[r²SCAN] Al2Li3 (space group R-3m, #166): calculated band gap = 0.00 eV
[HSE06] aluminum oxyfluoride (AlOF) (space group Pnma, #62): calculated band gap = 7.30 eV
[r2SCAN+U] Al16Ni7PbO32 (space group Cm, #8): calculated band gap = 1.70 eV
[r²SCAN] Cu4Hf3Ge2 (space group P-62m, #189): calculated band gap = 0.00 eV
[HSE06] As4Se2S3 (space group C2/c, #15): calculated band gap = 1.39 eV
[r²SCAN] La8Si8CO28 (space group P1, #1), non-spin-polarized: calculated band gap = 1.03 eV
[HSE06] Ruddlesden-Popper Sr3Fe2O6 (space group I4/mmm): calculated band gap = 3.25 eV
[HSE06] ZnCd2Se3 (space group Cc, #9): calculated band gap = 1.75 eV; vs experimental value: ZnCd2Se3 (alloy, P63mc): band gap = 1.99 eV (295 K, photoluminescence)